Simulation summary

formula & space group & system & method & remark & result & experiment \\
\hline
Cd2Hg3S3Se2 & R3m & - & PET-OMAD-S (machine-learned potential) & - & bulk modulus 55 GPa & - \\
cubic K2SiF6 & Fm-3m & - & B3LYP & - & calculated min. direct gap 9.575 eV & optical gap = 9.6 eV (powder, 7.3 K, exciton peak in synchrotron VUV luminescence excitation spectrum) \\
rock-salt LiCl & Fm-3m & - & MACE-MPA-0 (machine-learned potential) & - & cell volume per atom 17.4 A^3/atom & volume = 17.00 Å³/atom (diffraction) \\
monoclinic S1 Se1 Sn1 & C2/m & [010] axis strained uniaxially by -0.5% & PBE0@PBE & - & calculated energy gap 2.03 eV & S1 Se1 Sn1 (alloy, P-3m1): band gap = 1.59 eV (nanostructure, diffuse reflectance) \\
HgSO4 & Pmn21 & - & DFT-HSE06 & - & calculated min. direct gap 3.712 eV & - \\
SiC & P63/mmc & - & DFT-PBE & - & average DOS within approximately ±0.2 eV of the Fermi level 0.119 states/eV per atom; ΔE relative to P63mc 785.0 meV per atom & - \\
hexagonal Mg1 Ti1 & P$\bar{6}$m2 & - & DFT-PBEsol & - & cell volume per atom 18.5 A^3/atom & - \\
hexagonal La2 Mo1 N2 O2 & P$\bar{6}$m2 & at 1.5 gigapascals & SevenNet-0 (machine-learned potential) & doubtful: it relaxed to a cell whose proportions differ from the given one's by over 8% & cell volume per atom 16.4 A^3/atom & - \\
Rb3K3Au2O2 & P-4m2 & -1.2% uniaxial strain along [110] & DFT-PBE & - & cell volume per atom 32.7 A^3/atom & - \\
tetragonal Al2 S2 Te1 & I4$_1$md & - & DFT-PBEsol & - & effective mass of electrons 0.37 mₑ & - \\
orthorhombic Ga4 Hf1 V1 & Pmmm & - & DFT-PBE & - & formation energy from the elements -0.13 eV atom⁻¹ & - \\
perovskite MgGeO3 & Pnma & +1% biaxial strain in the (001) plane & DFT-PBEsol & - & cell volume per atom 9.4 A^3/atom & unstrained MgGeO3 (C2/c): volume = 10.88 Å³/atom (293 K, diffraction) \\